TiSiC₂ (space group P6₃mc) by PET-OMat-S+D3(BJ) (machine-learned potential) → incompressibility 185 GPa
Ca₃SeTe₂ (space group P6̄m2) by PBE → incompressibility 39 GPa
SnSi₂ (space group P3̄m1), lattice parameters set to GeSi₂ values by PBEsol → incompressibility 130 GPa
TaNbMo2 (space group Pmmm) by PBE → incompressibility 220 GPa
Li3Ge (space group Fm-3m) by r²SCAN → incompressibility 35 GPa
FePtNi₂ (space group Pmm2) by EAM (force field) → incompressibility 179 GPa
1T-SnSe2 (space group P-3m1) by PBE+D3(BJ) → incompressibility 34 GPa
TiO2 (space group P42/mnm), on the lattice of SnO2 by PET-MAD-S 1.6 (machine-learned potential) → incompressibility 115 GPa; vs experiment: TiO2 (rutile, P42/mnm): bulk modulus = 222 GPa (isothermal, K' fixed at 4, high-pressure compression)
B2 CoGa (space group Pm-3m) by PBEsol → incompressibility 202 GPa
AgNiAl₂ (space group R3m) by PET-OMat-S (machine-learned potential) → incompressibility 104 GPa
In3GaSe3S (space group P3m1) by PBE+D3(BJ) → incompressibility 29 GPa
TaSi₃C₄ (space group P3m1) by PET-MAD-S 1.6 (machine-learned potential) → incompressibility 205 GPa
Sr₂ZrSnO₆ (space group P4mm) by SevenNet-0 (machine-learned potential) → incompressibility 139 GPa
Sc₂GaAlO₆ (space group P6̄m2) by PBEsol → incompressibility 201 GPa
PbV₂SnO₆ (space group Fm3̄m) by PET-OMat-S (machine-learned potential) → incompressibility 165 GPa
gamma-TiAl (space group P4/mmm) by PBEsol → incompressibility 121 GPa; vs experiment: TiAl (γ, P4/mmm): bulk modulus = 111 GPa
Fe₂Co₃Ni₃ (space group R3̄m) by EAM (force field) → incompressibility 152 GPa
PtCoSi (space group F4̄3m) by SevenNet-l3i5 (machine-learned potential) → incompressibility 190 GPa
wurtzite mercuric selenide (space group P6₃mc), lattice parameters set to CdSe values by PET-OMAD-S (machine-learned potential) → incompressibility 56 GPa; vs experiment: unstrained HgSe (zincblende, F-43m): bulk modulus = 51.7 GPa
CdMnTe₂ (space group P4/mmm) by PBE (remark: not the ground state) → incompressibility 49 GPa; vs experiment: Cd0.5Mn0.5Te (alloy, zincblende, F-43m): bulk modulus = 40 GPa (ultrasonic)
BiScSeTe₂ (space group R3m) by PET-MAD-S 1.6+D3(BJ) (machine-learned potential) → incompressibility 38 GPa
BaSeO₄ (barium selenate) (space group F4̄3m), lattice parameters set to BaSO₄ values by PBEsol → incompressibility 88 GPa
TaRu₂Ag (space group Fm3̄m) by PBE → incompressibility 232 GPa
SrMg₂Bi₂ (space group P3̄m1) by r²SCAN → incompressibility 37 GPa
RuO2 (space group Pa-3) by r²SCAN → incompressibility 312 GPa; vs experiment: bulk modulus = 399 GPa (cubic Pa-3)
Hf₃W₃Si₂C₄ (space group P3m1) by SevenNet-l3i5 (machine-learned potential) → incompressibility 216 GPa
wurtzite aluminum arsenide by PBEsol → incompressibility 72 GPa; vs experiment: AlAs (F-43m): bulk modulus = 74 GPa (X-ray diffraction in a diamond anvil cell)
Pb₂CdI₆ (space group P3m1) by SevenNet-l3i5+D3(BJ) (machine-learned potential) → incompressibility 14 GPa
W3MoO12 (space group P4/mmm) by LDA → incompressibility 253 GPa
NaCl-type manganese(II) telluride, lattice parameters set to CrTe values by PET-OMat-S (machine-learned potential) → incompressibility 60 GPa; vs experiment: unstrained MnTe (P63/mmc): bulk modulus = 54 GPa
LaScSi₂O₇ (space group C2) by SevenNet-l3i5 (machine-learned potential) → incompressibility 132 GPa
Ge₂SSe (space group P4/mmm) by LDA → incompressibility 73 GPa